Computed values

rSCAN predicts that Y2Ga4ScAlN8 (Amm2) (remark: doubtful) has a hole eff. mass (directional harmonic avg.) of 2.119 mₑ.
LDA gives a neutral Zr vacancy (next to 2 Ni and 10 Si) in Zr2NiSi3 (Fmmm) (24-atom cell) a density of states within about 0.4 eV of the Fermi energy of 0.388 states/eV per atom.
PET-MAD-S 1.6 (machine-learned potential) predicts that weissbergite (thallium antimony sulfide) (P-1) has a cell volume per atom of 28 A^3/atom. When it is measured, the volume is 26.66 Å³/atom (diffraction).
r2SCAN predicts that Sc4AlAs3Se3 (Pmm2) has a cell volume per atom of 29 A^3/atom.
HSE06 gives Au2Zn3 (P-3m1) a density of states within about 0.4 eV of the Fermi energy of 0.308 states/eV per atom.
optPBE-vdW predicts that iodine on the selenium site in MgCu2SnSe4 (P-42m) (x_I = 6.25%) has a density of states within about 0.4 eV of the Fermi energy of 0.142 states/eV per atom.
GW (G₀W₀@PBE) gives a (010)-oriented surface of Li2BrI (Cm) (thickness t = 6.5 Å) (remark: doubtful) a calculated lowest direct band-gap energy E_dir of 7.371 eV.
r2SCAN gives VWRh4 (P2/m) a ρ of 12.77 g/cm^3, an avg. NN distance r_NN of 2.640 Å, an average distance d_avg from W to the 12 nearest atoms of 2.672 Å and an average distance d_avg from V to the 12 nearest atoms of 2.672 Å.
r2SCAN predicts that indium on the gallium site (6-fold site) in BaIr2Ga3 (Cmcm) (1 in every 12 substituted) has a ΔE_sub of 0.6 eV.
HSE06 predicts that Y3Au2Al (P4/mmm) has a cell volume per atom of 23 A^3/atom.
HSE06 predicts that the (100) surface of Ca2Rh2Sb (C2/c) (4.8 Å film) has a work function φ of 3.1 eV.
AM05 predicts that a neutral rhodium vacancy defect in CrIr2Rh (P4/mmm) (supercell of 32 atoms) has a density of states within about 0.4 eV of the Fermi energy of 0.951 states/eV per atom, a degree of spin polarisation around E_F of 34.25 % and a largest single-site spin moment (m_max) of 1.791 μ_B.
PBEsol gives Ga2GeBi (I-42d) an elastic constant C33 of 54.00 GPa, an elastic constant C44 of 12.14 GPa and a Poisson's ratio ν_H in the Hill approximation of 0.434.
MS-B86bl gives a (100) film of YbCuSb2 (about 13 Å thick, with Y for the outermost Yb) a density of states within about 0.2 eV of the Fermi energy of 0.437 states/eV per atom.
rVV10 predicts that the (110) surface of Mg3RhAg2 (P4/mmm) (11.2 Å film) (remark: doubtful: it includes the strain energy of another functional's geometry) has a surface formation energy of 1.2 J/m^2.
HSE06 predicts that GeSeO (P31) has a cell volume per atom of 21 A^3/atom.
r2SCAN gives YbCuAl2 (C2/m) (remark: doubtful: two programs disagree under PBEsol) a density of states within about 0.4 eV of the Fermi energy of 2.544 states/eV per atom.
r2SCAN gives a neutral yttrium vacancy defect in Y2Ir3Ga (P6_3/mmc) (supercell of 36 atoms) a density of states within about 0.4 eV of the Fermi energy of 0.678 states/eV per atom.
EAM (force field) gives Fe3Co2Ni5 (P2/m) a modulus of rigidity (Hill average) of 62.46 GPa, a Young's modulus (Voigt–Reuss–Hill average) of 165.4 GPa, a highest zone-center phonon frequency of the computed cell of 309.8 cm⁻¹, a Poisson's ratio ν_H in the Hill approximation of 0.324, a longitudinal sound velocity v_l (polycrystalline) of 5.279 km/s and a v_t (polycrystal) of 2.692 km/s.
r2SCAN gives aluminum on the zinc site (site 4 of 4) in Cd4Zn4Se7Te (Pm) (1 in every 8 substituted) a lattice parameter a of 7.310 Å, a cell length b of 4.234 Å, a unit cell dimension c of 14.06 Å, a ⟨d⟩ from the doped site to its 4 NNs of 2.475 Å and a relative change in volume per atom of 1.324 %.
r2SCAN gives a (001)-oriented surface of WP4 (C2/c) (thickness t = 8.1 Å) a surface formation energy of 1.1 J/m^2.
DD-r²SCANH predicts that a neutral hafnium-on-tin antisite defect (site 1 of 2) in HfZrSn2S8 (I-4m2) (supercell of 24 atoms) has a calculated widest DOS gap near the Fermi level E_F of 2.410 eV and a calculated energy gap between occupied and unoccupied states of 2.410 eV.
HSE06 predicts that Ir7NiSnGe3 (Cm) has a calculated electronic band gap of 0.0 eV.
HSE06 predicts that a neutral gold-on-zinc antisite defect in Mg3Au2Zn2 (Cmmm) (28-atom supercell, elemental reference states) (remark: doubtful: it includes the strain energy of another functional's geometry) has a ΔE_f of -0.8 eV.
HSE06 predicts that Na3Sr3As2Sb (P-62m) has a hole eff. mass (directional harmonic avg.) of 0.341 mₑ.
rev-vdW-DF2 gives BaSrPt (P3m1) a calculated electronic band gap of 0.0 eV.
HSE03 predicts that perovskite rubidium copper trifluoride (I4/mcm) has a cell volume per atom of 15 A^3/atom.
rVV10 gives Sc2Ge3Te6 (Cm) (remark: doubtful: it relaxed to a cell whose proportions differ from the given one's by over 8%) a density of states within about 0.4 eV of the Fermi energy of 0.254 states/eV per atom.
N12-SX gives a (11-20)-oriented surface of Cd2Zn2S3Te (R3m) (thickness t = 8.1 Å) a calculated electronic band gap of 2.5 eV.
LDA gives a (010)-oriented surface of Hf3Mo2Pd (Cmmm) (thickness t = 6.9 Å) a work function φ of 4.3 eV.
r2SCAN predicts that a (100)-oriented surface of VRu4Ge3 (I4/mmm) (thickness t = 10.6 Å) has a work function φ of 4.7 eV.
HSE06 gives In4S3Se3 (Cm) a lattice parameter a of 13.45 Å, a cell length b of 4.082 Å and a unit cell dimension c of 11.63 Å.